Computed values

When monoclinic magnesium nickel oxide (MgNi₂O₃) (C2/m) is calculated with optB88-vdW, the largest on-site spin moment is 1.343 μB.
We ran PET-MAD-S 1.6 (machine-learned potential) on Ba2Zn2SiGe (P-6m2) and found that its elastic modulus C44 is 30.18 GPa, its ν_VRH is 0.216, its longitudinal wave velocity of the polycrystalline aggregate is 4.219 km s⁻¹, its isotropic aggregate VS is 2.538 km s⁻¹ and its θD from the mean sound velocity is 278.1 K.
When Ag2CuAsTe4 (I-4) (-1% biaxial strain in the (110) plane) is calculated with TM, the average DOS within approximately ±0.2 eV of the Fermi level is 0.241 states/eV per atom.
When monoclinic Sc₄Pd₃PtZn₂ intermetallic (Cm) is calculated with DFT (PBEsol), the K0 is 122 GPa.
We ran DFT (PBEsol) on triclinic GaInLi₂SeTe₃ (P1) (at 6 GPa) and found that its cell volume per atom is 21.7 A^3/atom.
We ran rVV10 on trigonal TaZrSe₃Te (P3m1) (at 4 GPa) and found that its lowest zone-centre optic mode frequency (negative when imaginary) is 22.43 cm⁻¹.
When trigonal zirconium titanium tin sulfide (ZrTiSnS₆) (P3m1) is calculated with r2SCAN+D3(BJ) (remark: without LO-TO splitting), the highest phonon wavenumber at q = 0 (without LO–TO splitting) is 375 cm⁻¹.
When orthorhombic BiBa₄SbO₈ (Cmmm) is calculated with r2SCAN meta-GGA, the reciprocal of the direction-averaged inverse hole effective mass is 1.018 mₑ.
We ran r2SCAN meta-GGA on KNa2ZnH5 (Immm) (-1.5% biaxial strain in the (001) plane) and found that its energy difference ΔE with respect to the unstrained lattice is 1.359 meV atom⁻¹ and its average in-plane stress (tensile positive) is -1.162 GPa.
When tetragonal Ag₂Ba₂SeTeF₂ (P4mm) (+1.5% equibiaxial strain in (100)) is calculated with PET-MAD-S 1.6 (machine-learned potential), the energy difference ΔE with respect to the unstrained lattice is 2.968 meV atom⁻¹ and the average in-plane stress (tensile positive) is 1.310 GPa.
We ran r2SCAN meta-GGA on monoclinic Y₄Te₃S₄ (C2/m) ([100], [010] shear strain component = +3.6%) and found that its lowest zone-centre optic mode frequency (negative when imaginary) is 14.27 cm⁻¹, its one-third of the trace of the high-frequency dielectric tensor is 7.442 and its orientationally averaged refractive index in the long-wavelength limit is 2.728.
When CuSiAsS (R3m) is calculated with DFT (PBEsol) (remark: without LO-TO splitting), the highest phonon wavenumber at q = 0 (without LO–TO splitting) is 545 cm⁻¹.
We ran r2SCAN meta-GGA on monoclinic indium gallium aluminum nitride (InGaAl₂N₄) (Cm) and found that its volumetric mass density is 5.137 g/cc, its ⟨dNN⟩ is 1.926 Å, its lattice constant a is 11.91 Å, its unit cell dimension b is 3.223 Å, its c is 5.604 Å and its conventional-cell β is 117.8 degrees.
When monoclinic cesium aluminum telluride (CsAlTe₂) (C2) (using the CsGaTe₂ cell parameters) is calculated with DFT-LDA, the computed direct gap Eg,dir is 2.227 eV.
We ran r2SCAN meta-GGA on orthorhombic PbGe₃Si (Imm2) and found that its maximum first-shell bond length around germanium is 2.679 Å.
When ZrAg5O3 (P31m) is calculated with optB88-vdW+SOC, the average DOS within approximately ±0.2 eV of the Fermi level is 0.154 states/eV per atom.
When tetragonal lithium oxide (Li₂O) (P4₂/mnm) (+3% equibiaxial strain in (001)) is calculated with LDA (VWN), the computed energy band gap is 3.13 eV. As measured, unstrained Li2O (Fm-3m) has a band gap of 8.0 eV.
We ran GFN1-xTB (tight binding) on tetragonal Al₃P₂As (I4̄m2) (+3% biaxial strain parallel to (001), zero out-of-plane strain) and found that its energy difference ΔE with respect to the unstrained lattice is 16.97 meV atom⁻¹ and its average in-plane stress (tensile positive) is 3.894 GPa.
We ran r2SCAN meta-GGA on trigonal indium gallium phosphide (InGaP₂) (P3m1) and found that its lattice constant a is 4.000 Å, its c is 6.620 Å, its volumetric mass density is 4.461 g/cc, its ⟨dNN⟩ is 2.413 Å, its d_min(Ga–first shell) is 2.362 Å and its maximum first-shell bond length around gallium is 2.426 Å.
When TiNi2Cu (P4/mmm) is calculated with r2SCAN meta-GGA, the lattice constant a is 3.040 Å, the c is 5.195 Å, the volumetric mass density is 7.916 g/cc and the ⟨dNN⟩ is 2.503 Å.
When tetragonal MgTi₂Pt₃ intermetallic (P4/mmm) is calculated with EAM (force field) (remark: doubtful: it relaxed to a cell whose proportions differ from the given one's by over 8%), the Voigt–Reuss–Hill shear modulus is 33.18 GPa, the polycrystalline Young's modulus (Hill) is 91.71 GPa, the elastic modulus C11 is 193.5 GPa, the elastic modulus C12 is 69.45 GPa, the elastic modulus C13 is 114.4 GPa and the elastic modulus C33 is 190.3 GPa.
We ran HSE06 hybrid DFT on tetragonal AlIn₂NSb₂ (I4̄m2) and found that its computed energy band gap is 0.00 eV.
When SiO2 (P-3m1) is calculated with r2SCAN+rVV10, the cell volume per atom is 9.3 A^3/atom. As measured, SiO2 (P3121) has a volume of 12.62 Å³/atom (diffraction).
We ran r2SCAN meta-GGA on Y2GeC (R-3m) and found that its average DOS within approximately ±0.2 eV of the Fermi level is 0.236 states/eV per atom and its Fermi-surface average of vF is 7.077 10⁵ m/s.
We ran r2SCAN meta-GGA on rhombohedral ZnHgSSe (R3m) and found that its orientation-averaged phonon thermal conductivity at 300 K is 2.134 W m⁻¹ K⁻¹, its in-plane (⊥ c) lattice thermal conductivity at 300 K is 2.544 W m⁻¹ K⁻¹, its c-axis lattice thermal conductivity at 300 K is 1.314 W m⁻¹ K⁻¹ and its Tr(κL)/3 at 300 K with zero isotopic mass variance is 2.161 W m⁻¹ K⁻¹.
When orthorhombic tantalum boride (Ta₃B₄) (Immm) is calculated with DFT (PBEsol), the cell volume per atom is 10.2 A^3/atom. In experiments on Ta3B4 (Immm), the volume is 10.30 Å³/atom (diffraction).
When trigonal AlGaNAs (P3m1) (at 6 GPa) is calculated with DFT (PBEsol), the out-of-plane (c-axis) ρλ product is 75.37 10⁻¹⁶ Ω m².
We ran HSE06 hybrid DFT on trigonal B₃P₂Sb (P3m1) (-0.5% equibiaxial strain in (0001)) and found that its cell volume per atom is 13.5 A^3/atom.
We ran DFT (PBEsol) on tetragonal GeTe₃ (P4/mmm) and found that its lowest zone-centre optic mode frequency (negative when imaginary) is -82.31 cm⁻¹.
We ran PET-MAD-S 1.6 (machine-learned potential) on tetragonal ZnRb₂GeSe₄ (I4̄2m) (-2% equibiaxial strain in (100)) and found that its energy difference ΔE with respect to the unstrained lattice is 4.959 meV atom⁻¹ and its average in-plane stress (tensile positive) is -1.429 GPa.
We ran DFT (PBEsol) on orthorhombic potassium platinum sulfide (K₂PtS₂) (Cmc2₁) and found that its formation energy per atom is -0.96 eV atom⁻¹.
We ran HSE06 hybrid DFT on Li2TlPO4 (I-42m) (-0.5% uniaxial strain along [100]) (remark: without LO-TO splitting) and found that its highest phonon wavenumber at q = 0 (without LO–TO splitting) is 1000 cm⁻¹.